Computed values

| formula | space group | case | measured | method | remark | result |
|---|---|---|---|---|---|---|
| In₂Al₂N₃Sb | No. 6 | - | - | r²SCAN | - | lattice constant a 6.357 Å; unit cell dimension b 3.529 Å; length of lattice vector c 11.86 Å |
| CsB2TaO6 | Pmn21 | - | a = 7.548, b = 3.906, c = 9.771 Å (diffraction, on the paper's own axes) | HSE06 | - | lattice constant a 7.591 Å; unit cell dimension b 3.928 Å; length of lattice vector c 9.837 Å |
| tetragonal zircon BiVO4 | I41/amd | Ga substituting for V, 1 in 6 | - | r²SCAN | - | lattice constant a 7.224 Å; length of lattice vector c 6.506 Å; ⟨d_NN⟩ (dopant site, 4-fold coordination) 1.857 Å; ΔV_atom/V_atom -1.543 % |
| beta-MgMoO4 | C2/m | Pb substituting for Mo (site 1 of 2), 1 in 4 | - | r²SCAN | - | lattice constant a 10.69 Å; unit cell dimension b 9.082 Å; length of lattice vector c 7.191 Å; ⟨d_NN⟩ (dopant site, 4-fold coordination) 2.067 Å; ΔV_atom/V_atom 3.784 % |
| RbTlS₂O₈ | No. 155 | point defect Se_S, 1 in every 8 substituted | - | r²SCAN | - | lattice constant a 4.926 Å; length of lattice vector c 25.96 Å; ⟨d_NN⟩ (dopant site, 4-fold coordination) 1.649 Å; ΔV_atom/V_atom 1.111 % |
| PtPdAl intermetallic | No. 62 | - | - | r²SCAN | - | lattice constant a 5.408 Å; unit cell dimension b 4.077 Å; length of lattice vector c 7.866 Å |
| ordered Cd₀.₅Zn₀.₅S | No. 8 | - | - | HSE06 | - | lattice constant a 13.23 Å; unit cell dimension b 3.977 Å; length of lattice vector c 6.959 Å; mass density 4.453 g/cm3; average nearest-neighbor distance ⟨d_NN⟩ 2.399 Å; β (conventional cell) 99.71 ° |
| CsCl-type PdIn | - | point defect Mn_Pd, 1 in every 16 substituted | - | r²SCAN | - | lattice constant a 3.273 Å; ⟨d_NN⟩ (dopant site, 8-fold coordination) 2.876 Å; ΔV_atom/V_atom 0.485 % |
| Sc₆ZnSb₂ (scandium zinc antimonide) | No. 189 | point defect Hf_Sc (12-fold site), 8.33% Hf substitution | - | r²SCAN | - | lattice constant a 7.723 Å; length of lattice vector c 3.922 Å; ⟨d_NN⟩ (dopant site, 12-fold coordination) 3.145 Å; ΔV_atom/V_atom -0.606 % |
| Hf₂VN₃ (hafnium vanadium nitride) | No. 164 | point defect Ti_V, 1 in every 4 substituted | - | r²SCAN | doubtful | lattice constant a 3.151 Å; length of lattice vector c 7.505 Å; ⟨d_NN⟩ (dopant site, 6-fold coordination) 2.150 Å; ΔV_atom/V_atom 0.561 % |
| FeMnAl₂ intermetallic | No. 123 | - | - | r²SCAN | - | lattice constant a 2.889 Å; length of lattice vector c 5.967 Å |
| In₄AlP₂As₃ | No. 44 | point defect Ge_P (next to 4 In), 1 in every 6 substituted | - | r²SCAN | - | lattice constant a 4.179 Å; unit cell dimension b 4.206 Å; length of lattice vector c 30.01 Å; ⟨d_NN⟩ (dopant site, 4-fold coordination) 2.597 Å; ΔV_atom/V_atom 0.822 % |
| In5Ga3As8 | R3 | Hg substituting for Ga, 1 in 6 | - | r²SCAN | - | lattice constant a 10.31 Å; length of lattice vector c 12.63 Å; ⟨d_NN⟩ (dopant site, 4-fold coordination) 2.701 Å; ΔV_atom/V_atom 0.839 % |
| ZrCuGaSe3 | Cmcm | - | - | r²SCAN | - | lattice constant a 3.831 Å; unit cell dimension b 13.72 Å; length of lattice vector c 10.09 Å; mass density 5.778 g/cm3; average nearest-neighbor distance ⟨d_NN⟩ 2.574 Å; shortest interatomic distance d_min 2.398 Å |
| stishovite (silicon dioxide) | No. 136 | point defect Cd_Si, 1 in every 16 substituted | - | r²SCAN | - | lattice constant a 4.244 Å; length of lattice vector c 2.701 Å; ⟨d_NN⟩ (dopant site, 6-fold coordination) 2.038 Å; ΔV_atom/V_atom 4.090 % |
| Ca₂Pd₃Si (calcium palladium silicide) | No. 166 | point defect Ge_Si, 12.5% Ge substitution | - | r²SCAN | - | lattice constant a 5.603 Å; length of lattice vector c 12.08 Å; ⟨d_NN⟩ (dopant site, 6-fold coordination) 2.645 Å; ΔV_atom/V_atom 0.363 % |